Computed values

compound, space group, case, functional, computed bandgap energy [eV], observed
Ta₂WMoSe₈, P6̄m2, +1.6% [112̄0] uniaxial strain, HSE06+D3(BJ), 0.00, -
Hf2Ge, I4/mcm, -, LDA, 0.00, "band gap = 0 eV (metallic, no gap)"